Calculated properties

- NiAuTe4 (P2/m), Al substituting for Au, 1 in 4: HSE06 electronic density of states near the Fermi level (within about 0.4 eV) 0.408 states/eV per atom
- M'-type YTaO$_{4}$: PBEsol0 calculated widest band gap in the vicinity of the Fermi level 6.484 eV, calculated energy separation between the highest filled and lowest empty states 6.484 eV [experiment: optical gap 5.1 eV (at an unstated temperature, from absorption and luminescence, on a powder)]
- Ti$_{3}$Ir$_{2}$Pd (P4/mmm): r²SCAN V/N 15.1 A^3/atom
- PdNiZn$_{5}$ (P4/mmm), Fe at the Ni position, 1 in every 4 substituted: r²SCAN (remark: doubtful) net spin magnetic moment per cell 2.361 Bohr magnetons
- Mg$_{2}$Zn$_{2}$CdSe$_{4}$Te (Cm): r²SCAN (remark: doubtful: it includes the strain energy of another functional's geometry) excess enthalpy over a mechanical mixture of R3m Mg$_{2}$Zn$_{3}$Se$_{4}$Te and R3m Mg$_{2}$Cd$_{3}$Se$_{4}$Te 4.780 meV atom⁻¹
- LaGa3 (C2/m), Zn substituting for Ga (site 3 of 3), 1 in 24: r²SCAN electronic density of states near the Fermi level (within about 0.4 eV) 0.241 states/eV per atom
- Ba$_{2}$CoB$_{2}$O$_{6}$ (C2/m): r²SCAN (remark: not the ground state) formation energy from the elements -2.64 eV per atom
- Sc$_{5}$Ag$_{4}$Al(110) slab (P4/mmm), 9.6 Å slab: r²SCAN average nearest-neighbor distance ⟨d$_{NN}$⟩ 2.858 angstrom, film thickness (nucleus to nucleus) 7.362 angstrom, closest atom–atom distance 2.789 angstrom